Computed values

With r²SCAN, we obtain for ordered Ge0.25Si0.75 (P3m1) (at 4 GPa) (remark: without LO-TO splitting) a highest optical phonon frequency at Γ of 521 1/cm. In experiments on Ge0.25Si0.75 (diamond-type random alloy, Fd-3m), the highest zone-centre phonon is 502 cm⁻¹ (film, 300 K, Raman scattering). With r²SCAN, we obtain for ordered CsSnCl2.5I0.5 (Amm2) (+2% biaxial strain in the (001) plane, other dimensions held) (remark: without LO-TO splitting) a highest optical phonon frequency at Γ of 266 1/cm. Calculations on Sc5AgS8 (F-43m) with PET-MAD-S 1.6 (machine-learned potential) (remark: without LO-TO splitting) yield a highest optical phonon frequency at Γ of 364 1/cm. Calculations on ordered MnCd0.5Zn0.5O2 (I-42m) with PET-OMat-S (machine-learned potential) (remark: not the ground state; without LO-TO splitting) yield a highest optical phonon frequency at Γ of 480 1/cm. Calculations on α-oxygen (O) (at 3 GPa) with BLYP+D3 (remark: without LO-TO splitting) yield a highest optical phonon frequency at Γ of 1485 1/cm. Calculations on Mg4IrCu (I422) with GGA-PBEsol (remark: without LO-TO splitting) yield a highest optical phonon frequency at Γ of 299 1/cm. With BEEF-vdW, we obtain for Hf2Co (I4/mcm) (remark: without LO-TO splitting) a highest optical phonon frequency at Γ of 218 1/cm. Calculations on Fr2WOCl5 (I4mm) (+1% biaxial strain in the (001) plane) with r²SCAN (remark: without LO-TO splitting) yield a highest optical phonon frequency at Γ of 972 1/cm.